Simulation summary

Ta2Pb in Cmcm by MACE-MPA-0 (machine-learned potential) => formation energy 0.38 eV/atom
CaAl2O4 (monocalcium aluminate) in No. 11, (001) plane strained biaxially by +1.6% by HSE06 hybrid DFT => cell parameter a 5.637 Å, lattice parameter b 3.827 Å, c-axis lattice parameter 6.999 Å, ρ 3.549 g/cm3, mean distance to the closest neighbouring atom 1.955 Å, shortest O nearest-neighbour distance 1.878 Å [expt.: CaAl2O4 (P21/m): a = 5.556, b = 3.763, c = 7.056 Å (on the paper's own axes); unstrained CaAl2O4 (P21/c): density 2945 kg/m³ (X-ray)]